DFT results

compound & symmetry & system & experimental value & functional & remark & result \\
\hline
Zr2CN & P4/mmm, #123 & (1 1 0) face, thickness t = 13.8 Å & - & PBE & - & WF 2.95 eV \\
Cd3HgS3Se & P3m1, #156 & - & - & PBEsol & - & stiffness matrix element C13 42.70 GPa; stiffness matrix element C33 91.27 GPa; stiffness matrix element C44 13.69 GPa; ν (Hill average) 0.373 \\
MoAl5 & P6322, #182 & - & - & SCAN & - & DOS near EF (about ±0.4 eV) 0.198 states/eV per atom \\
Pt6Se5STe6 & P31m, #157 & - & - & PBE+D3(BJ) & - & PtSTe–PtSeTe mixing energy (P-3m1 endmembers as reference) 1.359 meV/atom \\
Mg2TiGeO6 & R3, #146 & - & - & LDA & - & lattice parameter along the a axis 4.973 Å; c-axis lattice parameter 13.61 Å \\
Ge2SSe & P21/m, #11 & nanosheet, 2 layers thick & Ge2SSe (alloy, Pnma): ionisation energy = 5.6 eV (XPS) & LDA & - & VBM depth below vacuum 4.93 eV \\
GaAlO3 & Cm & neutral O vacancy (next to 3 Al), 30-atom cell & GaAlO3 (alloy, R-3c): band gap = 6.45 eV (film, XPS energy-loss onset) & PBEsol & - & theoretical widest band gap in the vicinity of the Fermi level 1.867 eV; theoretical energy gap between occupied and unoccupied states 1.867 eV \\
CrFe2 & Fmmm & - & - & PET-OMat-S (machine-learned potential) & not the ground state & shear modulus (VRH average) 94.96 GPa; Young's modulus (Voigt–Reuss–Hill average) 236.1 GPa \\